Calculated properties

Formula; Symmetry; Method; Remark; Result; experiment
RbYPuCl₆; P3̄1c, No. 163; r2SCAN+U; -; "computed smallest valence-to-conduction band separation at the same k-point 1.00 eV; computed Eg (with SOC) 0.67 eV"; -
Bi₄O₇; P1̄, No. 2; GW (G0W0@r2SCAN); -; "computed smallest valence-to-conduction band separation at the same k-point 2.54 eV; Z(VBM) 0.75; CBM quasiparticle weight Z 0.78; computed Eg (with SOC) 2.35 eV; computed direct band gap with SOC 2.50 eV"; band gap = 1.89 eV (optical gap quoted from earlier work)
PbRe₂O₈; P31m, No. 157; r²SCAN; -; "computed smallest valence-to-conduction band separation at the same k-point 4.14 eV; computed Eg (with SOC) 3.89 eV"; -
Si₇C; P4̄3m, No. 215; HSE; -; "computed smallest valence-to-conduction band separation at the same k-point 0.57 eV; computed Eg (with SOC) 0.19 eV; computed direct band gap with SOC 0.55 eV"; -
H₃S₂; P1, No. 1; HSE; -; "computed smallest valence-to-conduction band separation at the same k-point 5.00 eV; computed Eg (with SOC) 4.65 eV"; -
chalcopyrite MgSnP₂; -; GW (G0W0@r2SCAN); -; "computed smallest valence-to-conduction band separation at the same k-point 2.29 eV; Z(VBM) 0.75; CBM quasiparticle weight Z 0.78; computed Eg (with SOC) 2.28 eV; computed direct band gap with SOC 2.28 eV"; -
Ni₃Mn₂Sb(PO₄)₆; P1, No. 1; HSE; -; computed smallest valence-to-conduction band separation at the same k-point 0.76 eV; -
Rb7O2BrCl2; Imm2; r2SCAN+rVV10; -; computed smallest valence-to-conduction band separation at the same k-point 1.24 eV; -
Ac₂PH₂Cl; P3̄m1, No. 164; HSE; -; "computed smallest valence-to-conduction band separation at the same k-point 2.23 eV; computed Eg (with SOC) 2.22 eV; computed direct band gap with SOC 2.22 eV"; -
ZnBeS₂; Pna2₁, No. 33; HSE; -; "computed smallest valence-to-conduction band separation at the same k-point 4.74 eV; computed Eg (with SOC) 4.64 eV"; -
BaMgF₆; C2/m, No. 12; HSE; -; computed smallest valence-to-conduction band separation at the same k-point 3.11 eV; -
PrH₂I; R3̄m, No. 166; HSE; 4f levels left out; "computed smallest valence-to-conduction band separation at the same k-point 2.69 eV; computed Eg (with SOC) 2.39 eV; computed direct band gap with SOC 2.64 eV"; -
ZnInGaSe₂S₂; C2, No. 5; HSE; -; "computed smallest valence-to-conduction band separation at the same k-point 2.51 eV; computed Eg (with SOC) 2.45 eV"; -
Lu₂ZrO₅; Cmcm, No. 63; GW (G0W0@r2SCAN); -; "computed smallest valence-to-conduction band separation at the same k-point 6.47 eV; Z(VBM) 0.77; CBM quasiparticle weight Z 0.85; computed Eg (with SOC) 6.10 eV; computed direct band gap with SOC 6.30 eV"; -
SrPb(OH)₂Br₂; Cm, No. 8; HSE; -; "computed smallest valence-to-conduction band separation at the same k-point 4.22 eV; computed Eg (with SOC) 3.76 eV; computed direct band gap with SOC 3.84 eV"; -
Li2Th(AsO4)2; P21/c; HSE; -; "computed smallest valence-to-conduction band separation at the same k-point 6.25 eV; computed Eg (with SOC) 6.23 eV; computed direct band gap with SOC 6.23 eV"; -
KTbSnCl₆; P3̄1c, No. 163; HSE; 4f levels left out; "computed smallest valence-to-conduction band separation at the same k-point 4.98 eV; computed Eg (with SOC) 4.75 eV; computed direct band gap with SOC 4.81 eV"; -
RbGaZrCl₆; P3̄1c, No. 163; HSE; -; "computed smallest valence-to-conduction band separation at the same k-point 3.66 eV; computed Eg (with SOC) 3.59 eV"; -
Bi2NiScO6; Pc; HSE; -; "computed smallest valence-to-conduction band separation at the same k-point 1.06 eV; computed Eg (with SOC) 1.04 eV"; -
LiCmOSe; P4/nmm, No. 129; r²SCAN; -; computed smallest valence-to-conduction band separation at the same k-point 3.02 eV; -
K₂IBr; Pmmn, No. 59; HSE; -; "computed smallest valence-to-conduction band separation at the same k-point 4.97 eV; computed Eg (with SOC) 4.70 eV; computed direct band gap with SOC 4.70 eV"; -
Ba₂CdNpO₆; P2₁/c, No. 14; r2SCAN+U; -; "computed smallest valence-to-conduction band separation at the same k-point 2.64 eV; computed Eg (with SOC) 2.28 eV"; -
wurtzite BeTe; P63mc; HSE; -; "computed smallest valence-to-conduction band separation at the same k-point 3.53 eV; computed Eg (with SOC) 2.59 eV; computed direct band gap with SOC 3.21 eV"; "BeTe (F-43m): band gap = 2.8 eV; BeTe (zinc blende, F-43m): smallest direct gap = 4.1 eV (300 K, optical reflection)"
BiSc₃(BO₃)₄; R32, No. 155; HSE; -; "computed smallest valence-to-conduction band separation at the same k-point 5.37 eV; computed Eg (with SOC) 4.14 eV; computed direct band gap with SOC 4.18 eV"; -
SrLa₄ON₄; I4/m, No. 87; HSE; -; "computed smallest valence-to-conduction band separation at the same k-point 1.38 eV; computed Eg (with SOC) 1.32 eV"; -
Rb₂TeS₃; P2₁/c, No. 14; r2SCAN+rVV10; -; "computed smallest valence-to-conduction band separation at the same k-point 2.54 eV; computed Eg (with SOC) 2.46 eV"; -
CH₂N₅Rb; Pnma, No. 62; HSE; -; "computed smallest valence-to-conduction band separation at the same k-point 5.54 eV; computed Eg (with SOC) 5.54 eV"; -
Tl2CdF4; I4/mmm; HSE; -; "computed smallest valence-to-conduction band separation at the same k-point 4.86 eV; computed Eg (with SOC) 4.61 eV; computed direct band gap with SOC 4.70 eV"; -
CuAl₂AsSe₂; I4̄m2, No. 119; HSE; -; "computed smallest valence-to-conduction band separation at the same k-point 1.83 eV; computed Eg (with SOC) 1.80 eV"; -
NaCeCdCl₆; P3̄1c, No. 163; r2SCAN+U; -; computed smallest valence-to-conduction band separation at the same k-point 2.17 eV; -
Na₃OsH₇; P4₂/mnm, No. 136; HSE; -; "computed smallest valence-to-conduction band separation at the same k-point 3.92 eV; computed Eg (with SOC) 3.79 eV; computed direct band gap with SOC 3.79 eV"; -
YAg₅Se₄; Immm, No. 71; HSE; -; "computed smallest valence-to-conduction band separation at the same k-point 0.55 eV; computed Eg (with SOC) 0.53 eV; computed direct band gap with SOC 0.53 eV"; -